At the HSE06@PBE level, monoclinic Hf2N2O [C2/m] shows a theoretical smallest valence-to-conduction band gap at the same k-point of 3.502 eV. According to HSE06, Pb2MnWO6 [C2/m] (spins parallel) has a theoretical band gap of 1.89 eV. According to BEEF-vdW, tetragonal MgHf2Ni9 [P4/mmm] (+1.6% (001) biaxial strain) has a density of states within about 0.4 eV of the Fermi energy of 0.825 states/eV per atom, a spin polarization around the Fermi energy of -19.44 % and a maximum site-projected spin moment of 0.346 μ_B. At the SCAN+rVV10 level, Mo3Ir [Pm-3n] shows a density of states within about 0.2 eV of the Fermi energy of 1.079 states/eV per atom. According to HISS, rhombohedral PtPd2Ge4 [R-3m] has a theoretical band gap of 0.00 eV. At the SevenNet-0 (machine-learned potential) level, tetragonal La2Pd4Al3Si [P-4m2] shows a volume per atom of 19.7 Å^3/atom. At the PBEsol+SOC level, L10 FeNi [P4/mmm] (uniaxially strained by +1.2% along [001]) shows a magnetic moment of 1.59 μB/atom. Experiment gives unstrained Fe0.5Ni0.5 (alloy, Fm-3m) a saturation moment per atom of 1.65 μB (magnetisation). At the PBEsol level, tetragonal NaMnAsO4 [I-4] (120° spiral spin structure) shows a theoretical band gap of 1.24 eV.